SrCdO2 (R-3m) / HSE / theoretical Eg (direct): 3.85 eV / theoretical fundamental gap including spin–orbit effects: 3.28 eV / crystallographic density Dx: 4.76 g/cm3 / decomposition energy (negative if stable): 127 meV per atom
CsLi4AlAs2S (Ibam, No. 72) / HSE / theoretical Eg (direct): 2.27 eV / theoretical fundamental gap including spin–orbit effects: 2.18 eV
ordered In0.5Al0.5Cl2 (Pnna, No. 52) / HSE / theoretical Eg (direct): 5.21 eV / crystallographic density Dx: 2.41 g/cm3
Ba2BiInS5 (Pnma, No. 62) / HSE / theoretical Eg (direct): 3.06 eV / theoretical fundamental gap including spin–orbit effects: 2.64 eV [lab value: Ba2BiInS5 (Cmc21): optical gap = 1.55 eV (powder, 298 K, diffuse reflectance)]
GeS (P213, No. 198) / HSE / theoretical Eg (direct): 2.52 eV / theoretical fundamental gap including spin–orbit effects: 2.52 eV [lab value: GeS (Pnma): smallest direct gap = 1.6 eV (single crystal, room-temperature absorption), band gap = 1.59 eV (single crystal, room-temperature absorption)]
CaAl2P2 (P63/mmc, No. 194) / HSE / theoretical Eg (direct): 2.47 eV
RuTeS (P213, No. 198) / HSE / theoretical Eg (direct): 1.68 eV
BaSrZnTeO6 (P42/nnm, No. 134) / HSE / theoretical Eg (direct): 3.01 eV / theoretical fundamental gap including spin–orbit effects: 3.01 eV
NaTlF4 (P4/mmm, No. 123) / HSE / theoretical Eg (direct): 4.18 eV / theoretical fundamental gap including spin–orbit effects: 4.00 eV
Y2TaO4(PO4) (I-4m2) / r²SCAN / theoretical Eg (direct): 5.02 eV
normal spinel Mg2TiO4 (Fd-3m, No. 227) / HSE / theoretical Eg (direct): 6.40 eV / crystallographic density Dx: 3.64 g/cm3 / decomposition energy (negative if stable): -1 meV per atom [lab value: density = 3.53 g/cm³ (spinel, X-ray density)]
Cd(OH)F (P212121, No. 19) / HSE06+D3 / theoretical Eg (direct): 3.90 eV / crystallographic density Dx: 5.44 g/cm3
ordered YGa0.5Al0.5S3 (R3m, No. 160) / HSE06+D3 / theoretical Eg (direct): 2.10 eV / theoretical fundamental gap including spin–orbit effects: 2.06 eV / crystallographic density Dx: 3.49 g/cm3 / decomposition energy (negative if stable): 129 meV per atom
Mg12As3N5 (Ia-3d, No. 230) / HSE / theoretical Eg (direct): 1.02 eV / theoretical fundamental gap including spin–orbit effects: 0.99 eV
LiSbTe2 (P-3m1, No. 164) / HSE / theoretical Eg (direct): 1.21 eV / theoretical fundamental gap including spin–orbit effects: 0.73 eV
Cr2Sn3O8(P2O7)2 (P-1, No. 2) / HSE / theoretical Eg (direct): 4.01 eV / theoretical fundamental gap including spin–orbit effects: 3.83 eV